With revPBE, we obtain for austenite (iron) (remark: not the ground state) an atomic volume of 10.8 A^3/atom. In the lab, it shows a volume of 11.58 Å³/atom (diffraction).
Calculations on L10 MnGa with GGA-PBE yield an atomic volume of 13.5 A^3/atom.
With PET-MAD-S 1.6+D3(BJ) (machine-learned potential), we obtain for BiSb5Te9 [Cm] an atomic volume of 33.3 A^3/atom.
Calculations on hexagonal gallium(III) phosphide with DFT-LDA yield an atomic volume of 19.6 A^3/atom. Experiment gives GaP (F-43m) a volume of 20.24 Å³/atom (diffraction).
Calculations on Sr$_4$Fe$_2$NiPtO$_{12}$ [#139] with GGA-PBE yield an atomic volume of 11.9 A^3/atom.
With GGA-PBE, we obtain for L12 Cu$_3$Pd [#221] an atomic volume of 12.8 A^3/atom. Experimentally, it has a volume of 12.56 Å³/atom (diffraction).
With r²SCAN, we obtain for wurtzite GaSb [P63mc] an atomic volume of 28.8 A^3/atom.
Calculations on ThNi$_2$B$_2$C [#69] with r²SCAN yield an atomic volume of 11.5 A^3/atom.
With GGA-PBE, we obtain for FeB-type YNi an atomic volume of 20.3 A^3/atom. Measurements on it find a volume of 20.34 Å³/atom (diffraction).
With r²SCAN, we obtain for Bi$_3$GaBr$_3$ [#221] an atomic volume of 32.4 A^3/atom.
Calculations on MgYGa [#189] with DFT-LDA yield an atomic volume of 21.2 A^3/atom. In the lab, it shows a volume of 22.47 Å³/atom (293 K, diffraction).
Calculations on Na$_6$ZnGa$_2$ [#12] with PET-OMat-S (machine-learned potential) (remark: doubtful) yield an atomic volume of 26.9 A^3/atom.
Calculations on CsRb4Ca2As3 [I4/mmm] with r²SCAN yield an atomic volume of 36.7 A^3/atom.
With GGA-PBEsol, we obtain for MoW$_2$O$_9$ [#65] an atomic volume of 14.9 A^3/atom.
With PET-OMAD-S+D3(BJ) (machine-learned potential), we obtain for In$_2$PAs [#156] an atomic volume of 26.0 A^3/atom.
Calculations on WMo$_2$AlN$_4$ [#8] with GGA-PBE yield an atomic volume of 12.5 A^3/atom.